Benchmark for KSb(NO3)F3 (Pbca)

Density: calculated: r2SCAN 3.33 g/cm³ | lab: 3.29 g/cm³ (orthorhombic)
Volume: calculated: r2SCAN 15.49 Å³/atom | lab: 15.63 Å³/atom (diffraction)